DFT results

| compound | space group | case | method | remark | result | observed |
|---|---|---|---|---|---|---|
| Sc3In2AlN6 | C2/m | +3% biaxial strain in the (001) plane | PBE0 | - | calculated VBM–CBM gap 3.54 eV | - |
| In5P4As | I-4m2 | -0.75% biaxial strain in the (001) plane | DFT-r2SCAN | - | effective mass of electrons 0.06 m0 | - |
| CuPt-ordered Ga2AsSb | R3m | +2.4% biaxial strain in the (11-20) plane, other dimensions held | DFT-PBEsol | - | mean NN distance 2.541 Å; shortest Sb nearest-neighbour distance 2.624 Å; maximum first-shell Sb–neighbour separation r_max 2.705 Å | - |
| Li4Au2AgAl | R-3m | - | DFT-PBEsol | - | E_f -0.37 eV/atom | - |
| PbSi7C8 | R3m | - | DFT-PBEsol | - | a-axis lattice constant 3.151 Å; c lattice constant 62.37 Å; density 4.645 g cm⁻³; mean NN distance 1.896 Å; shortest Pb nearest-neighbour distance 2.113 Å; maximum first-shell Pb–neighbour separation r_max 2.279 Å | - |
| WS2 | P63/mmc | +1.5% uniaxial strain along [1-100], other dimensions held | DFT-PBE | doubtful | effective mass of electrons 0.55 m0 | - |
| Sc2Ti2O7 | C2/m | -0.75% biaxial strain in the (010) plane | DFT-r2SCAN | doubtful | effective mass of electrons 3.04 m0 | - |
| wurtzite GeC | P63mc | started as wurtzite | HSEsol | - | calculated minimum direct band gap 3.965 eV | - |
| ScTaSnAs | Pmmn | - | DFT-PBEsol | - | near-Fermi-level density of states (DOS, window half-width ≈ 0.2 eV) 0.594 states/eV per atom | - |
| KCuMnS2 | I-4m2 | - | DFT-PBE | - | largest single-site spin moment (m_max) 3.961 μB | - |
| A15 Mo3Ga | Pm-3n | -1% biaxial strain in the (001) plane | PET-MAD-S 1.6 (machine-learned potential) | - | average volume per atom 14.9 Å³ per atom | unstrained Mo3Ga (Pm-3n): volume 15.05 Å³/atom (2 K, diffraction) |
| Ru2CoPtSi8 | R3m | - | DFT-PBE | - | near-Fermi-level density of states (DOS, window half-width ≈ 0.4 eV) 0.365 states/eV per atom | - |